{"formula": "rhombohedral CaCrF6", "sg": "R-3, No. 148", "case": "bismuth incorporated on the calcium sublattice, 1 in 4", "xc": "r2SCAN+rVV10", "theoretical widest gap near the Fermi level [eV]": 1.615, "theoretical gap between filled and empty levels [eV]": 0.000}
{"formula": "monoclinic In5GaSb6", "sg": "Cm, No. 8", "case": "arsenic incorporated on the antimony sublattice (site 4 of 6), 1 in 18", "xc": "revPBE0", "theoretical widest gap near the Fermi level [eV]": 0.516, "theoretical gap between filled and empty levels [eV]": 0.516}
{"formula": "triclinic Zn8AuP15", "sg": "P1, No. 1", "xc": "HSE06 hybrid DFT", "theoretical widest gap near the Fermi level [eV]": 0.521, "theoretical gap between filled and empty levels [eV]": 0.521}
{"formula": "TaOI2", "case": "neutral iodine vacancy (site 1 of 2) in a sheet, 32-atom cell", "xc": "HSE06 hybrid DFT", "theoretical widest gap near the Fermi level [eV]": 1.717, "theoretical gap between filled and empty levels [eV]": 0.000}
{"formula": "Cd3HgZn2Te6", "sg": "P1", "xc": "r2SCAN+rVV10", "theoretical widest gap near the Fermi level [eV]": 0.925, "theoretical gap between filled and empty levels [eV]": 0.925}
{"formula": "monoclinic TiMnO4", "sg": "P21/c, No. 14", "case": "sulfur incorporated on the oxygen sublattice (next to 1 Mn and 2 Ti), 1 in 24", "xc": "r2SCAN+rVV10", "remark": "doubtful", "theoretical widest gap near the Fermi level [eV]": 0.439}
{"formula": "CdZn3O4", "sg": "P21", "case": "neutral Cd interstitial, 32-atom cell", "xc": "DFT (PBEsol)", "theoretical widest gap near the Fermi level [eV]": 0.245, "theoretical gap between filled and empty levels [eV]": 0.245, "measured": "CdZn3O4 (alloy, P63mc): band gap = 2.46 eV (film, near-band-edge luminescence)"}
{"formula": "monoclinic In4GaAl3N8", "sg": "Cm, No. 8", "xc": "SCAN+rVV10", "theoretical widest gap near the Fermi level [eV]": 1.108, "theoretical gap between filled and empty levels [eV]": 1.108}
{"formula": "monoclinic PbZr3O7", "sg": "P21/m, No. 11", "case": "fluorine incorporated on the oxygen sublattice (site 6 of 7), 1 in 28", "xc": "r2SCAN+rVV10", "theoretical widest gap near the Fermi level [eV]": 2.361, "theoretical gap between filled and empty levels [eV]": 0.693}
{"formula": "orthorhombic Rb2CdSn", "sg": "Cmcm, No. 63", "case": "neutral rubidium interstitial, 32-atom cell", "xc": "EV93", "remark": "doubtful: the moment doesn't fit the electron count, so bands are partly filled on this k-mesh", "theoretical widest gap near the Fermi level [eV]": 0.308, "theoretical gap between filled and empty levels [eV]": 0.000}
{"formula": "triclinic Mg2VI6", "sg": "P-1, No. 2", "case": "bromine incorporated on the iodine sublattice (next to 3 Mg), 1 in 24", "xc": "HSE06+D3(BJ)", "theoretical widest gap near the Fermi level [eV]": 3.689, "theoretical gap between filled and empty levels [eV]": 3.689, "net spin moment of the cell [μB]": 12, "largest spin moment on one atom [μB]": 2.794}
{"formula": "tetragonal ordered Ga0.25Al0.75As", "sg": "I-42m, No. 121", "case": "neutral arsenic vacancy, 32-atom cell", "xc": "HSE06 hybrid DFT", "remark": "doubtful: the moment doesn't fit the electron count, so bands are partly filled on this k-mesh", "theoretical widest gap near the Fermi level [eV]": 0.913, "theoretical gap between filled and empty levels [eV]": 0.000, "net spin moment of the cell [μB]": 0.501, "largest spin moment on one atom [μB]": 0.047, "measured": "undoped Ga0.25Al0.75As (alloy, F-43m): band gap = 2.0 eV (300 K, indirect, Schottky barrier photoresponse)"}
{"formula": "AgZn2AlS4", "sg": "I-42m", "xc": "WC", "theoretical widest gap near the Fermi level [eV]": 1.734, "theoretical gap between filled and empty levels [eV]": 1.734}
{"formula": "monoclinic LaY2In3Te6", "sg": "C2/m, No. 12", "case": "chlorine incorporated on the tellurium sublattice (site 2 of 2), 1 in 18", "xc": "r2SCAN+SOC", "theoretical widest gap near the Fermi level [eV]": 0.508, "theoretical gap between filled and empty levels [eV]": 0.000}
{"formula": "In5GaSe3S3", "sg": "P3m1", "case": "Pb substituting for Ga, 1 in 4", "xc": "r2SCAN+D3(BJ)", "remark": "doubtful: the moment doesn't fit the electron count, so bands are partly filled on this k-mesh", "theoretical widest gap near the Fermi level [eV]": 0.239, "theoretical gap between filled and empty levels [eV]": 0.000}
{"formula": "tetragonal CdZn2SeTe2", "sg": "I-4m2, No. 119", "case": "neutral selenium vacancy, 30-atom cell", "xc": "r2SCAN0", "theoretical widest gap near the Fermi level [eV]": 3.132, "theoretical gap between filled and empty levels [eV]": 3.132}
{"formula": "Ge5Si", "sg": "C2", "case": "Ga substituting for Ge (site 4 of 6), 1 in 40", "xc": "HSE06 hybrid DFT", "theoretical widest gap near the Fermi level [eV]": 1.008, "theoretical gap between filled and empty levels [eV]": 0.000}
{"formula": "orthorhombic Cd3ZnS3Se", "sg": "Amm2, No. 38", "xc": "PBE0", "theoretical widest gap near the Fermi level [eV]": 2.454, "theoretical gap between filled and empty levels [eV]": 2.454}
{"formula": "triclinic ZnGa2SSe3", "sg": "P1, No. 1", "case": "lithium incorporated on the zinc sublattice, 1 in 5", "xc": "DFT (PBEsol)", "theoretical widest gap near the Fermi level [eV]": 1.708, "theoretical gap between filled and empty levels [eV]": 0.000}
{"formula": "rhombohedral Na2PbMnCl6", "sg": "R3, No. 146", "case": "bromine incorporated on the chlorine sublattice (site 1 of 2), 1 in 24", "xc": "DD-PBE0", "theoretical widest gap near the Fermi level [eV]": 5.526, "theoretical gap between filled and empty levels [eV]": 5.526, "net spin moment of the cell [μB]": 20, "largest spin moment on one atom [μB]": 4.586}
{"formula": "hexagonal perovskite barium nickelate", "case": "molybdenum incorporated on the nickel sublattice, 12.5% Mo", "xc": "HSE06 hybrid DFT", "theoretical widest gap near the Fermi level [eV]": 2.464, "theoretical gap between filled and empty levels [eV]": 2.464, "net spin moment of the cell [μB]": 2, "largest spin moment on one atom [μB]": 0.831}
{"formula": "monoclinic Sr2Ti3O8", "sg": "C2/m, No. 12", "xc": "HSE06 hybrid DFT", "theoretical widest gap near the Fermi level [eV]": 4.494, "theoretical gap between filled and empty levels [eV]": 4.494}
{"formula": "cubic Sn6SiO8", "sg": "F-43m, No. 216", "case": "bismuth incorporated on the tin sublattice, 8.33% Bi", "xc": "DD-r2SCANH", "remark": "doubtful: a hybrid seldom loses a moment, so this one has probably kept a false state from its start", "theoretical widest gap near the Fermi level [eV]": 1.134, "theoretical gap between filled and empty levels [eV]": 0.000, "net spin moment of the cell [μB]": 0.000, "largest spin moment on one atom [μB]": 0.000}
{"formula": "orthorhombic gallium(II) sulfide", "sg": "Pnnm, No. 58", "case": "neutral sulfur vacancy, 64-atom cell", "xc": "DFT-LDA", "theoretical widest gap near the Fermi level [eV]": 1.150, "theoretical gap between filled and empty levels [eV]": 1.150, "measured": "undoped GaS (phase not stated): band gap = 2.5 eV (indirect, bulk)"}
{"formula": "monoclinic Mg2Cd2ZnTe5", "sg": "Cm, No. 8", "case": "antimony incorporated on the tellurium sublattice (site 1 of 5), 1 in 15", "xc": "HSE06 hybrid DFT", "remark": "doubtful: the k-mesh, or the interpolation on it, may be too coarse", "theoretical widest gap near the Fermi level [eV]": 1.683, "net spin moment of the cell [μB]": 0.000, "largest spin moment on one atom [μB]": 0.000}
{"formula": "defect antifluorite Li6CoO4", "case": "sulfur incorporated on the oxygen sublattice, 1 in 16", "xc": "AM05+U", "theoretical widest gap near the Fermi level [eV]": 2.097, "theoretical gap between filled and empty levels [eV]": 2.097}
{"formula": "rhombohedral Mn2Cr3AlSe8", "sg": "R-3m, No. 166", "xc": "r2SCAN+rVV10", "theoretical widest gap near the Fermi level [eV]": 0.651, "theoretical gap between filled and empty levels [eV]": 0.651}
{"formula": "AgAlS2", "sg": "P3m1", "case": "Te substituting for S (4-fold site), 5.56% Te", "xc": "HSE06 hybrid DFT", "theoretical widest gap near the Fermi level [eV]": 2.371, "theoretical gap between filled and empty levels [eV]": 2.371, "measured": "undoped AgAlS2 (chalcopyrite, I-42d): band gap = 3.13 eV"}
{"formula": "monoclinic gallia", "case": "nickel incorporated on the gallium sublattice (4-fold site), 1 in 12", "xc": "DD-r2SCANH", "theoretical widest gap near the Fermi level [eV]": 4.423, "theoretical gap between filled and empty levels [eV]": 4.423, "net spin moment of the cell [μB]": 3, "largest spin moment on one atom [μB]": 2.163, "measured": "undoped Ga2O3 (beta, monoclinic, C2/m): band gap = 4.6 eV (powder, 300 K, diffuse reflectance)"}
{"formula": "triclinic Pb2Cd6Se5Te3", "sg": "P1, No. 1", "xc": "HSE06 hybrid DFT", "theoretical widest gap near the Fermi level [eV]": 1.487, "theoretical gap between filled and empty levels [eV]": 1.487}
{"formula": "triclinic WMo3Se3Te5", "sg": "P1, No. 1", "case": "neutral selenium vacancy (site 3 of 3), 24-atom cell", "xc": "HSE06 hybrid DFT", "theoretical widest gap near the Fermi level [eV]": 0.692, "theoretical gap between filled and empty levels [eV]": 0.692}
{"formula": "rhombohedral Ga7P6As", "sg": "R3, No. 146", "xc": "r2SCAN+D3(BJ)", "theoretical widest gap near the Fermi level [eV]": 1.875, "theoretical gap between filled and empty levels [eV]": 1.875}